| Formula | Symmetry | System | Theory | Theoretical band gap E$_g$ [eV] | observed |
|---|---|---|---|---|---|
| MgSnSi$_2$O$_7$ | C2 | - | PBEsol | 3.09 | - |
| WZ InP | - | - | PBE | 0.50 | InP (P63mc): band gap = 1.42 eV (nanostructure, 300 K, photoluminescence) |
| Al$_4$P$_3$As | I$\bar{4}$2m | +1% biaxial strain in the (001) plane, other dimensions held | HSE06@PBE | 2.12 | - |
| B$_6$N$_5$P | R32 | - | GFN1-xTB (tight binding) | 1.98 | - |
| Al3BiLa2S9 | Cmmm | under 6 GPa | LAK | 0.37 | - |
| HfNbCN | P4/mmm | - | rev-vdW-DF2 | 0.00 | - |
| BiI$_3$ | P$\bar{3}$ | - | HSE06@PBE | 3.06 | BiI3 (R-3): optical gap = 1.68 eV (UV-Vis) |
| YCl$_3$ | P6$_3$/m | - | GW (G0W0@PBE) | 6.12 | - |
| Zr$_3$CN$_2$ | P$\bar{3}$m1 | - | PBE | 0.00 | - |
| Ba2TiTaO6 | P4/mmm | +2% biaxial strain in the (100) plane, other dimensions held | PBE | 0.00 | - |
| Lu$_6$AuCd | Pm$\bar{3}$ | - | r2SCAN | 0.00 | - |
| AsTaO$_4$ | Cmmm | - | LDA | 0.79 | - |
| zinc-blende ZnTe | - | - | HSE06 | 2.25 | band gap = 2.39 eV (2 K) |
| Ga$_2$NP | R3m | - | PBE | 0.00 | - |
| MgZn$_6$O$_7$ | Imm2 | +2% biaxial strain in the (001) plane | PBE | 0.85 | - |
| elpasolite Cs$_2$AgBiCl$_6$ | - | -3.6% biaxial strain in the (111) plane, other dimensions held | GLLB-SC | 3.02 | unstrained Cs2AgBiCl6 (elpasolite (double perovskite), Fm-3m): band gap = 2.77 eV (powder, indirect) |